- ordered Cs1.5Rb1.5AuBr2 (space group C2/m): r²SCAN static dielectric constant 5.4
- BaO4 (space group C2/c): r²SCAN mean distance from Ba to its 14 nearest neighbours 2.919 Å
- ordered Mg0.75Zn0.25O (space group Imm2): AM05 calculated band gap 2.53 eV
- La4Ga2Al4SnGe (space group Imm2): rMS-RPBEl density of states within about 0.4 eV of the Fermi level 0.457 states/eV per atom
- Rb2Na2HfTe4 (space group C222): r²SCAN volume 42.8 Å³ per atom
- TaNb2Ru3Ni3Cu3 (space group P-1): N12 volume 13.1 Å³ per atom
- beta-cristobalite SiO2 (space group I-42d), -2% uniaxial strain along [110]: r²SCAN volume 14.7 Å³ per atom [measured: unstrained SiO2 (P3221): volume = 13.03 Å³/atom (diffraction)]
- HfCuNiAl (space group F-43m): MS-PBEl formation energy -0.53 eV per atom